Calculated properties

Q: What does WC give for CdInAsS (R3m, rhombohedral)?
A: The minimum optical phonon frequency ω_min at the Γ point (imaginary modes negative) is 39.44 1/cm.

Task: estimate the r2SCAN result for HfNbC2 (R-3m, rhombohedral) ((11-20) in-plane biaxial strain of +3%).
Answer: strain perpendicular to the (11-20) plane -1.443 %

Q: What does PBEsol give for Li2MgSiSe4 (I-4, tetragonal) (remark: without LO-TO splitting)?
A: The highest Γ-point phonon frequency is 411 1/cm.

Q: What does LDA give for Nb2Ga (P-62m, hexagonal) (in the Nb2Si lattice)?
A: The calculated band-gap energy is 0.00 eV.

Task: estimate the LDA result for CuGeF6 (P-1, triclinic) (remark: doubtful: the gap is so narrow that the bands may be crossed or inverted).
Answer: calculated band-gap energy 0.07 eV

Task: estimate the PBEsol result for Na2InScS4 (P-3m1, trigonal).
Answer: elastic constant C13 24.75 GPa, elastic constant C33 92.14 GPa, elastic constant C44 17.75 GPa, Poisson's ratio ν_H in the Hill approximation 0.276, polycrystalline longitudinal elastic wave velocity v_l 5.173 km s⁻¹ and polycrystalline transverse sound velocity 2.879 km s⁻¹

Task: estimate the vdW-DF2 result for ordered NaIn0.5Ga0.5Te2 (I-42m, tetragonal).
Answer: minimum optical phonon frequency ω_min at the Γ point (imaginary modes negative) 36.15 1/cm

Q: What does PBEsol give for ordered In0.5Al1.5NAs (P3m1, trigonal) (pressure: 5 GPa)?
A: The minimum optical phonon frequency ω_min at the Γ point (imaginary modes negative) is 42.69 1/cm.

Q: What does PET-MAD-S 1.6 (machine-learned potential) give for Cu2CdSiSeTe3 (Cm, monoclinic) (-1% uniaxial strain parallel to [100])?
A: The minimum optical phonon frequency ω_min at the Γ point (imaginary modes negative) is 45.07 1/cm.

Q: What does WC give for Li2TiF6 (P-31m, trigonal)?
A: The mean atomic volume is 10.2 A^3/atom.
Measurements on Li2TiF6 (P42/mnm) find a volume of 10.64 Å³/atom (diffraction).

Q: What does r2SCAN give for Ag5Sn (P-62m) (-2% biaxial strain in the (0001) plane) (remark: without LO-TO splitting)?
A: The highest Γ-point phonon frequency is 154 1/cm.

Task: estimate the HSE06 result for Fe2Ni2Al (R-3m, rhombohedral).
Answer: electronic DOS in a window of about ±0.2 eV centered on the Fermi energy 0.352 states/eV per atom, spin polarization near E_F -27.24 % and highest spin moment of any atom 3.208 Bohr magnetons